Calculated properties

crystal & space group & system & theory & volume [Å³ per atom] & experiment \\
\hline
CoRu7 & Fm-3m & - & r2SCAN+rVV10 & 13 & - \\
Rb3KCu2P2 & Pm & - & HSE06 hybrid DFT & 29 & - \\
BaCoO2 & Cmme & -0.75% biaxial strain in the (010) plane & DFT (PBEsol) & 14 & unstrained BaCoO2 (P3121): volume 16.62 Å³/atom (diffraction) \\
SrSn3Ti4O12 & Amm2 & -1.5% strain applied along the [010] axis & r2SCAN meta-GGA & 13 & - \\
ScPd4ZnGa2 & I-4m2 & - & PET-MAD-S 1.6 (machine-learned potential) & 15 & - \\
BaTi2AlO6 & Cm & - & DFT (PBEsol) & 11 & - \\
Pd3Co & P63/mmc & - & r2SCAN meta-GGA & 14 & - \\
Mo3Pd5 & Pmm2 & - & EAM (force field) & 16 & - \\
SrIn & P63/mmc & - & HSE06 hybrid DFT & 42 & - \\
Rb2MgCdF6 & Fm-3m & +2% biaxial strain in the (001) plane & SevenNet-l3i5+D3(BJ) (machine-learned potential) & 16 & - \\
CrIr3Rh2 & Amm2 & - & DFT (PBEsol) & 13 & - \\
C8H6I4 & P-1 & under 4.5 GPa & DFT-LDA & 13 & - \\